Calculated properties

CsInCl3 (I4/m) / rVV10 / volume: 31.8 Å³ per atom
orthoferrosilite (ferrous metasilicate) / DFT-PBEsol (remark: it relaxed far from the starting structure) / volume: 11.0 Å³ per atom; vs measured: volume 10.94 Å³/atom (297 K, diffraction)
NbRh3 (Pm-3m) / DFT-PBE / volume: 14.7 Å³ per atom; vs measured: volume 14.34 Å³/atom (diffraction)
CASN (CaAlSiN₃) (#9) / vdW-DF2 / volume: 12.2 Å³ per atom